Calculated properties

## Sr₂MgAl₇ [P4̄m2, #115]
HSE06 results
atomic volume: 22.8 A^3/atom

## MnFe₃Si₄ [R3, #146]
PBEsol results
atomic volume: 10.9 A^3/atom

## GeSi₅ [P3m1, #156], -1.2% uniaxial strain along [11-20]
PET-MAD-S 1.6 (machine-learned potential) results
atomic volume: 20.5 A^3/atom

## ZnWN2 [P63mc], at 10 GPa
PBEsol results
atomic volume: 10.1 A^3/atom

## H4SnNI3 [R3]
LAK results
atomic volume: 29.1 A^3/atom

## In2Ga2GeO8 [C2/m], -2% biaxial strain in the (001) plane
MACE-MPA-0 (machine-learned potential) results
atomic volume: 12.6 A^3/atom

## CrRu₃ [Pm3̄m, #221], +0.8% uniaxial strain along [001]
PBEsol results
atomic volume: 13.0 A^3/atom

## In₅AlN₃Sb₃ [Amm2, #38]
PBEsol results
atomic volume: 20.3 A^3/atom

## Hg2CuTi-type Ti₂FeGa
PET-OMat-S (machine-learned potential) results
atomic volume: 14.2 A^3/atom

## Sc4Si3GeO14 [R-3m]
rigid-ion Morse (force field) results
remark: doubtful: it relaxed to a cell whose proportions differ from the given one's by over 8%
atomic volume: 10.0 A^3/atom

## ordered Ba₀.₅Sr₀.₅Ga [P2/m, #10], P-1 order with 56% unlike pairs
PET-MAD-S 1.6 (machine-learned potential) results
remark: doubtful: the cells may differ in a second way, such as a distortion that only some of them made, so their differences needn't come from the stated change
atomic volume: 36.4 A^3/atom

## Ba₂Pt₃HgSn₄ [P4̄m2, #115]
PBEsol results
atomic volume: 24.5 A^3/atom

## GdNaS2 [R-3m]
r²SCAN results
atomic volume: 23.1 A^3/atom
measured: volume = 23.11 Å³/atom (304 K, diffraction)

## chalcopyrite copper gallium sulfide [I4̄2d, #122], -3.6% biaxial strain in the (110) plane
r²SCAN results
atomic volume: 17.8 A^3/atom
measured: unstrained CuGaS2 (I-42d): volume = 18.75 Å³/atom (diffraction)

## MoNO₅ [C2/c, #15], at 4 GPa
r²SCAN results
atomic volume: 10.2 A^3/atom

## Cd₂Zn₄S₂TeSe₃ [Cm, #8], +1% uniaxial strain along [001]
HSE06 results
atomic volume: 24.9 A^3/atom

## AuCoS₂ [P2/c, #13]
r²SCAN results
atomic volume: 16.6 A^3/atom

## PbWS₂Se₂ [P3̄m1, #164]
rev-vdW-DF2 results
atomic volume: 22.2 A^3/atom

## rhombohedral BiAlO₃ [R3c, #161], +0.5% biaxial strain in the (11-20) plane
r²SCAN results
atomic volume: 11.2 A^3/atom

## Ru₆CoSi₇ [P4/mmm, #123]
HSE06 results
atomic volume: 11.9 A^3/atom

## Ni₅AgSe [P4/mmm, #123]
PBEsol results
atomic volume: 12.5 A^3/atom

## AgAlZrSe₄ [I4̄, #82]
PBEsol results
atomic volume: 26.7 A^3/atom

## Ag₃AuHg₂O₈ [P1̄, #2], -1% uniaxial strain along [100]
HSE06 results
atomic volume: 12.9 A^3/atom

## Sr₂PtAuIn₁₂ [I4/mmm, #139]
HSE06 results
atomic volume: 26.5 A^3/atom

## Mg2ZrGeO6 [R3]
HSE06 results
atomic volume: 10.5 A^3/atom

## Zn₇BeSe₇Te [P3m1, #156]
PBEsol results
atomic volume: 22.4 A^3/atom

## HfAuAg [I4mm]
vdW-DF results
atomic volume: 19.6 A^3/atom

## Ta₅Mo [P3̄m1, #164]
EAM (force field) results
atomic volume: 17.5 A^3/atom

## CuAg₂Sn₄ [C2/m, #12]
optB88-vdW results
atomic volume: 23.3 A^3/atom

## InGa₂ [I4/mmm, #139]
BEEF-vdW results
remark: doubtful: the k-mesh, or the interpolation on it, may be too coarse
atomic volume: 22.8 A^3/atom

## Eu₂ZnH₆ [P3̄m1, #164]
r²SCAN results
atomic volume: 10.6 A^3/atom

## MnP-type rhodium monoarsenide, -1.6% uniaxial strain along [001]
PBEsol results
atomic volume: 15.2 A^3/atom
measured: unstrained RhAs (Pnma): volume = 15.09 Å³/atom (diffraction)